Simulation summary

| crystal | space group | system | lab value | theory | remark | result |
|---|---|---|---|---|---|---|
| Hf2Zr3N4 | P-3m1 | - | - | r2SCAN | - | mean atomic volume 13.2 Å^3/atom |
| AuPb3 | I-42m | - | volume = 26.27 Å³/atom (diffraction) | r2SCAN | - | mean atomic volume 27.5 Å^3/atom |
| Ca2AgSi3 | Fmmm | (111) slab | - | r2SCAN | - | electron work function 3.42 eV |
| Cu3NiO6 | Cmmm | - | - | r2SCAN | - | mean atomic volume 9.7 Å^3/atom |
| CuMn2S4 | Fd-3m | - | - | r2SCAN | - | mean atomic volume 17.3 Å^3/atom |
| Ti4Co7Si6 | Im-3m | - | - | phonons alone in r2SCAN, at 300 K | - | electron mean free path λ at room temperature (r2SCAN) 2.1 nm |
| hexagonal ditantalum nitride | P-31m | - | - | the Boltzmann equation for a metal (on r2SCAN's electron-phonon coupling, with PBEsol's spin-orbit correction) | - | r2SCAN electron mean free path at room temperature, including any spin-orbit correction 5.4 nm; phonon-limited electrical resistivity at room temperature (r2SCAN, including any spin-orbit correction) 32.83 μΩ-cm; ρ(300 K) for 8 nm × 8 nm wire (r2SCAN, SOC-corrected where applicable) 29.3 μΩ-cm; Drude momentum relaxation time of electrons at room temperature in r2SCAN, with any spin-orbit coupling correction included 9.9 fs; maximum-to-minimum directional resistivity ratio 2.26; phonon-limited resistivity along the most conductive direction at room temperature 20.62 μΩ-cm |
| NdFe2Al | Pmma | - | - | r2SCAN | 4f moments left out; the magnetic order is undecided | net spin moment 1.04 μ_B/atom |
| CsNiI3 | P63/mmc | - | - | r2SCAN | - | formation energy -0.92 eV/atom |
| Na2InAlTe4 | I-4 | - | - | HSE06 | - | lattice contribution to the a-axis thermal conductivity at room temperature (HSE06 + BTE) 0.97 W m-1 K-1; lattice thermal conductivity along the b axis at room temperature from the Boltzmann transport equation with HSE06 0.97 W m-1 K-1; κL,c (300 K, BTE, HSE06) 0.92 W m-1 K-1; phonon mean free path at 50% cumulative lattice thermal conductivity at room temperature (BTE, HSE06) 27.2 nm; directionally averaged lattice thermal conductivity κL of the isotopically pure crystal at room temperature from the HSE06 phonon BTE 0.96 W m-1 K-1; 4-phonon scattering normalised by total scattering for heat-transporting modes at room temperature (phonon Boltzmann equation, HSE06 hybrid DFT) 22.5 % |
| low-temperature Ni3Sn2 | - | (001) slab, spin polarization neglected | - | r2SCAN | - | surface energy γ 1.29 J/m² |
| orthorhombic manganese orthovanadate | - | double counting: following, kelvin: 600 | - | r2SCAN+DMFT at 600 K, paramagnetic | - | Eg (DMFT, paramagnetic) 2.2 eV; largest screened local moment along one axis from paramagnetic DMFT 4.77 μB; maximum root-mean-square z component of the instantaneous local moment in DMFT 4.80 μB |